Simulation summary

At the PET-OMat-S (machine-learned potential) level, Y replacing La (YLa) in intermetallic LaAu (Cmcm) (on 1 of 12 sublattice sites) shows a substitution energy E_sub of -0.04 eV. At the DFT-r2SCAN level, the (11-20) face of AlB2P3 (P3m1) (film thickness 6.8 Å) shows a theoretical band-gap energy of 0.96 eV. At the DFT-PBE level, cubic perovskite CsHgF3 shows an a-axis lattice constant of 4.670 angstrom, a D_calc of 6.366 g/cm^3, a mean nearest-neighbour distance of 2.529 angstrom and an average nearest-neighbor distance around Hg (CN = 6) of 2.335 angstrom. Measurements on CsHgF3 (Pm-3m) find a = 4.57 Å (diffraction). At the PBE+D3(BJ) level, a sheet of hexagonal GaTe (P63/mmc) (1 layer) shows a valence band maximum below the vacuum level of 5.33 eV. Measurements on GaTe (C2/m) find an ionisation energy of 4.95 eV. At the DFT-r2SCAN level, a neutral missing N atom (Va_{N}) (next to 3 Ti and 3 V) in Ti2VCN2 (P3m1) (24-atom supercell, elemental reference states) shows a defect formation energy of 2.01 eV. At the DFT (LDA) level, Hf4ZrTiN4 (Pm) shows a D(E) averaged from about 0.4 eV below to about 0.4 eV above EF of 0.465 states/eV per atom. According to DFT-PBEsol, the (010) surface of HfTiSi4 (Amm2) (5.4 Å film) has a specific surface energy of 2.27 J m-2. At the SCAN level, the (111) face of L12 LuGa3 (film thickness 12.0 Å) (remark: doubtful: it includes the strain energy of another functional's geometry) shows a specific surface energy of 1.10 J m-2.